| Compound | Symmetry | System | Method | Remark | Result | lab value |
|---|---|---|---|---|---|---|
| LaAgSi | Cmcm | - | PBEsol | - | bulk modulus 84 GPa | - |
| Sb₆S₂Te₇ | #12 | I_Te (site 2 of 4), 1/21 substitution | HSE06 | doubtful: the cells may differ in a second way, such as a distortion that only some of them made, so their differences needn't come from the stated change | substitution energy 0.18 eV | - |
| LaScNi10 | Pmmm | neutral Ni vacancy (site 5 of 5), 24-atom cell | r2SCAN | - | DOS within ~0.4 eV of EF 0.921 states/eV per atom; DOS spin polarization near EF -51.41 %; net spin magnetization integrated over the cell 7.109 Bohr magnetons; maximum atom-resolved spin moment 0.591 Bohr magnetons | - |
| Sc4InBiN2 | P-6m2 | neutral In vacancy, 32-atom cell | r2SCAN | - | DOS within ~0.4 eV of EF 0.507 states/eV per atom | - |
| In₂Pd₄SnSbBi₂ | #8 | - | LDA | - | computed band gap 0.00 eV | - |
| Pt₂PdNi₉ | #123 | neutral V_Pd, 48-atom host supercell, chemical potentials taken from the elemental phases | PET-OMat-S (machine-learned potential) | - | formation energy 1.68 eV | - |
| V₇Ru | #229 | - | HSE06 | - | DOS within ~0.4 eV of EF 1.030 states/eV per atom | - |
| AuCuSn2 | P1 | - | WC | - | DOS within ~0.4 eV of EF 0.371 states/eV per atom | - |
| Ag₈In₂Sn (100) surface | #12 | d_slab = 14.3 Å | r2SCAN | - | average nearest-neighbor distance 2.887 Å; extent of the slab's atomic coordinates along the surface normal 13.58 Å; separation of the closest pair of atoms 2.842 Å | - |
| RhAuSn2 | P-3m1 | Ru substituting for Rh, 1 in 9 | r2SCAN | - | substitution energy 1.00 eV | - |
| CoGa₂Al₆ (101̄0) surface | #189 | d_slab = 11.8 Å | HSE06 | - | DOS within ~0.2 eV of EF 0.326 states/eV per atom | - |
| Ti₂MoRu | #123 | neutral V_Ti, 32-atom host supercell, chemical potentials taken from the elemental phases | r2SCAN | - | formation energy 3.86 eV | - |
| Hf₄AlC₂Se | #187 | neutral V_Se, 32-atom simulation cell | r2SCAN | - | mean outward NN displacement Δr around the defect -0.022 Å; greatest distance moved by any host atom 0.044 Å | - |
| Ga₆P₂As₃Sb | #25 | neutral V_As (site 2 of 2), 24-atom simulation cell | HSE06 | - | computed E_gap (HOMO-LUMO) 0.000 eV | - |
| ScRhCuSi₂ (100) surface | #119 | d_slab = 5.7 Å | AM05 | - | DOS within ~0.2 eV of EF 0.806 states/eV per atom | - |
| ZrFeRhGa (110) surface | #216 | d_slab = 8.6 Å | r2SCAN | - | DOS within ~0.2 eV of EF 0.762 states/eV per atom; DOS spin polarization near EF -10.04 %; maximum atom-resolved spin moment 2.566 Bohr magnetons | - |
| In2SnSe | I-42d | (110) surface, 9.0 Å film | r2SCAN | - | surface energy per unit area 0.39 J/m² | - |
| Ti2Pt9In | P4/mmm | neutral In-on-Pt antisite (site 2 of 4), 24-atom cell | optB88-vdW | - | DOS within ~0.4 eV of EF 0.628 states/eV per atom | - |
| PtAgBi₂ (101̄0) surface | #164 | d_slab = 3.8 Å | optB88-vdW | doubtful | electron work function 4.45 eV | - |
| ZnTe | F-43m | - | LDA | - | computed widest band gap in the vicinity of the Fermi level 1.028 eV; computed E_gap (HOMO-LUMO) 1.028 eV | band gap = 2.39 eV (2 K) |
| Sn₂S₃Se | #2 | freestanding sheet, 1-layer-thick film | HSE06+D3 | - | E_vac − E_CBM 4.95 eV | - |
| TaCu₂Al | #99 | neutral Al_Ta, 32-atom simulation cell | r2SCAN | - | DOS within ~0.4 eV of EF 0.381 states/eV per atom | - |
| Ga₂SbBi | #115 | neutral Sb_Bi, 32-atom host supercell, chemical potentials taken from the elemental phases | r2SCAN | - | formation energy -0.43 eV | - |
| Al₈C₃N₄ | #166 | H_C (4-fold site), 1/9 substitution | r²SCAN+D3(BJ) | - | DOS within ~0.4 eV of EF 0.036 states/eV per atom | - |
| SrLaCuS₃ | #63 | - | LDA | doubtful: it includes the strain energy of another functional's geometry | ΔHf -1.81 eV per atom | - |
| tungsten digermanide (101) surface | #139 | d_slab = 6.1 Å | r2SCAN | - | DOS within ~0.2 eV of EF 0.629 states/eV per atom | - |
| RuIr₅Ga₄ (110) surface | #123 | d_slab = 8.0 Å | r2SCAN | - | electron work function 4.97 eV | - |
| La₁₄InAl | #123 | neutral Inᵢ, 32-atom simulation cell | r2SCAN | - | greatest distance moved by any host atom 2.917 Å | - |
| rubidium metavanadate (010) surface | #57 | d_slab = 5.7 Å | r2SCAN | - | average nearest-neighbor distance 1.935 Å; extent of the slab's atomic coordinates along the surface normal 4.887 Å; separation of the closest pair of atoms 1.633 Å | - |
| LaAu₂GaSi (100) surface | #129 | d_slab = 8.7 Å | PBEsol | - | surface energy per unit area 1.28 J/m² | - |
| titanium dichloride | #160 | freestanding sheet, 4-layer | TASK | - | E_vac − E_CBM 3.14 eV | - |
| cobalt monosilicide (100) surface | #62 | d_slab = 7.9 Å | rMS-RPBEl | - | electron work function 4.80 eV | CoSi (P213): work function = 4.87 eV (polycrystal) |